According to HSE06@PBE, In6Ga2Te3Se5 (Pm) (-2% biaxial strain in the (001) plane) has a calculated minimum direct band gap of 0.964 eV. According to DFT-PBE, tetragonal HfO3Sr (P4mm, #99) has a calculated minimum direct band gap of 4.232 eV. Experimentally, HfO3Sr (Pnma) has a band gap of 6.1 eV (film, spectroscopic ellipsometry). According to HSE06@PBE, a sheet of Sb2SSeTe has a calculated minimum direct band gap of 1.467 eV. At the PBE0@PBE level, rhombohedral GeMg2O6Zr (R3, #146) shows a calculated minimum direct band gap of 6.603 eV.